First-principles data

C2HCl5 (#62) (at p = 0.5 GPa) was studied in rVV10, where its hole conductivity effective mass (directional harmonic mean) equals 2.837 mₑ.
Sn3SiS4Se4 (#10) (ε_biax = -0.75% in the (100) plane) was studied in r2SCAN+D3(BJ), where its hole conductivity effective mass (directional harmonic mean) equals 0.476 mₑ, its ΔE vs. the undeformed cell equals 1.434 meV atom⁻¹ and its avg. in-plane stress (+ = tension) equals -1.249 GPa.
BaCsI3 (#63) was studied in PBEsol, where its hole conductivity effective mass (directional harmonic mean) equals 1.179 mₑ.
Within PBEsol, SiAs2O7 (#176) is found to have a hole conductivity effective mass (directional harmonic mean) of 2.890 mₑ.
Within rMS-RPBEl, BaSb3 (#14) is found to have a hole conductivity effective mass (directional harmonic mean) of 0.419 mₑ and a median photon energy hν for optical transitions of 2.109 eV.
Cs2Rb2AgAuP2 (C2) was studied in r²SCAN, where its hole conductivity effective mass (directional harmonic mean) equals 1.729 mₑ.
CsRbK4Cl6 (C2/m) was studied in r²SCAN (remark: doubtful), where its hole conductivity effective mass (directional harmonic mean) equals 1.826 mₑ.
Within r²SCAN, chalcopyrite copper gallium disulfide (uniaxially strained by -0.75% along [100]) is found to have a hole conductivity effective mass (directional harmonic mean) of 0.464 mₑ, a ΔE vs. the undeformed cell of 0.228 meV atom⁻¹ and a uniaxial stress (tension positive) of -0.441 GPa. Experimentally, unstrained CuGaS2 (chalcopyrite, I-42d) has a hole mass of 0.69 m_e.
Within PBEsol+D3(BJ), AuAgLa2O4 (#2) (uniaxially strained by +1% along [010]) (remark: doubtful) is found to have a hole conductivity effective mass (directional harmonic mean) of 0.853 mₑ.
Within HSE06, cesium zinc trifluoride (#221) (remark: doubtful) is found to have a hole conductivity effective mass (directional harmonic mean) of 1.357 mₑ.
MgGeP2 (I-42d) was studied in LDA, where its hole conductivity effective mass (directional harmonic mean) equals 0.260 mₑ.
Rb2TiWN4 (I-4) (+1% biaxial strain in the (001) plane) was studied in r²SCAN, where its hole conductivity effective mass (directional harmonic mean) equals 0.711 mₑ, its ΔE vs. the undeformed cell equals 1.108 meV atom⁻¹ and its avg. in-plane stress (+ = tension) equals 0.951 GPa.
Within r²SCAN, Pb3In4O9 (R32) is found to have a hole conductivity effective mass (directional harmonic mean) of 1.659 mₑ.
Within r²SCAN, 3R-tungsten disulphide (#160) is found to have a hole conductivity effective mass (directional harmonic mean) of 0.709 mₑ. When WS2 (single layer, P63/mmc) is measured, the hole mass is 0.39 m_e (monolayer, film, 300 K, parabolic fit of ARPES bands).
silicon disulfide (#20) was studied in PBEsol, where its hole conductivity effective mass (directional harmonic mean) equals 1.905 mₑ.
Within SCAN, SnKAs (#186) (ε_biax = -2% in the (10-10) plane) is found to have a hole conductivity effective mass (directional harmonic mean) of 0.325 mₑ, a ΔE vs. the undeformed cell of 4.899 meV atom⁻¹ and an avg. in-plane stress (+ = tension) of -1.244 GPa.
Within HSE06+D3(BJ), C8H18N2O4 (#12) (at p = 4 GPa) (remark: doubtful) is found to have a hole conductivity effective mass (directional harmonic mean) of 1.722 mₑ.
Within LDA, C8H8OS2 (#2) (biaxially strained by +1.5% in the (001) plane, cell otherwise fixed) is found to have a hole conductivity effective mass (directional harmonic mean) of 4.208 mₑ.
Within HSE06, Ta3NbO10 (Cm) (at 4 GPa) (remark: doubtful) is found to have a hole conductivity effective mass (directional harmonic mean) of 2.015 mₑ.
AlIn4CuTe8 (#111) was studied in r²SCAN, where its hole conductivity effective mass (directional harmonic mean) equals 0.312 mₑ.
orthorhombic tin monoselenide (#62) ([010]–[001] shear strain: +1.12%) was studied in rev-vdW-DF2, where its hole conductivity effective mass (directional harmonic mean) equals 0.266 mₑ, its ΔE vs. the undeformed cell equals 0.398 meV atom⁻¹ and its shear stress equals 0.416 GPa. Experimentally, unstrained SnSe (orthorhombic, Pnma) has a hole mass of 0.15 m_e (density-of-states).
Within HLE17, Rb2Sb2TeSe3 (P1) (remark: doubtful) is found to have a hole conductivity effective mass (directional harmonic mean) of 5.494 mₑ.
Al2Ag2S3Te (#5) (uniaxially strained by +0.8% along [001]) was studied in r²SCAN (remark: doubtful), where its hole conductivity effective mass (directional harmonic mean) equals 1.258 mₑ.
Within LDA, ordered W0.75Mo0.25S2 (#44) is found to have a hole conductivity effective mass (directional harmonic mean) of 0.630 mₑ.
C7H5IO2 (#4) was studied in rVV10, where its hole conductivity effective mass (directional harmonic mean) equals 1.729 mₑ.
Within PBEsol, Na2ZrSO6 (R-3) (remark: doubtful) is found to have a hole conductivity effective mass (directional harmonic mean) of 1.995 mₑ, a modulus of rigidity (Hill average) of 80.94 GPa, a Young's modulus E in the Hill approximation of 209.0 GPa, an elastic constant C44 of 69.29 GPa, a Poisson's ratio from the Hill-averaged bulk and shear moduli of 0.291 and a polycrystalline longitudinal elastic wave velocity vl of 7.963 km/s.
H3Se2 (P1) was studied in TASK (remark: doubtful), where its hole conductivity effective mass (directional harmonic mean) equals 1.904 mₑ.
Within r2SCAN+D3(BJ)-ATM, CH2Br2 (#15) (remark: doubtful) is found to have a hole conductivity effective mass (directional harmonic mean) of 3.532 mₑ.
RhTeCl (#12) ([001]–[010] shear strain: +2.4%) was studied in rev-vdW-DF2, where its hole conductivity effective mass (directional harmonic mean) equals 1.013 mₑ, its ΔE vs. the undeformed cell equals 1.269 meV atom⁻¹ and its shear stress equals 0.736 GPa.
Ag2MgBaAs2O8 (#147) was studied in PBEsol (remark: doubtful), where its hole conductivity effective mass (directional harmonic mean) equals 1.788 mₑ.
Within OFR2, AgLaSrS2Se (#63) is found to have a hole conductivity effective mass (directional harmonic mean) of 0.762 mₑ.
Within r²SCAN, CaGeSeO6 (#149) (remark: doubtful) is found to have a hole conductivity effective mass (directional harmonic mean) of 5.792 mₑ.